First-principles data

Formula  Space group  Case  measured  Method  Mean atomic volume [A^3/atom]
tetragonal Co4Ni3Ga  I4/mmm, no. 139  -1% biaxial strain in the (001) plane  -  DFT-PBEsol  11
Ti4O5  I4/m  +3% uniaxial strain along [001]  -  hybrid DFT (HSE06)  10
rhombohedral BaAl2TiO6  R-3, no. 148  R-3 order with 67% unlike pairs  -  hybrid DFT (HSE06)  13
orthorhombic YScTi2V2Ir4  C222, no. 21  -3% biaxial strain in the (001) plane  -  hybrid DFT (HSE06)  17
zinc blende mercury(II) telluride  -  -  volume 33.50 Å³/atom (diffraction)  DFT (LDA)  34
monoclinic Au2CuIn4  C2/m, no. 12  at 1 GPa  -  DFT-PBEsol  20
moissanite-6H (carborundum)  -  started as P63mc (form 1)  volume 10.36 Å³/atom (6-layer polytype, diffraction)  DFT (r2SCAN)  10
purple plague (gold dialuminide)  Fm-3m, no. 225  -1% biaxial strain in the (111) plane  unstrained AuAl2 (Fm-3m): volume 18.00 Å³/atom (diffraction)  DFT (r2SCAN)  18
hexagonal CaSb  P63/mmc, no. 194  -  -  TPSSh  33
hexagonal HgZnSSe  P63mc, no. 186  -  -  WC  24
orthorhombic KAg3F6  Cmmm, no. 65  -  -  DFT (r2SCAN)  16
orthorhombic AlGaS2Se  Cmc21, no. 36  -  -  rev-vdW-DF2  21
monoclinic YAgAl  C2/m, no. 12  -  -  hybrid DFT (HSE06)  22
MnFe2Al3  Cmmm  -  -  MACE-MPA-0 (machine-learned potential)  12
BaIrPb  P4/nmm  at 8 GPa  -  DFT (r2SCAN)  26
orthorhombic Li2Si3O7 (lithium trisilicate)  Pbcm, no. 57  -1.6% uniaxial strain along [100]  unstrained Li2Si3O7 (Pbcm): volume 11.95 Å³/atom (298 K, diffraction)  PET-OMat-S (machine-learned potential)  12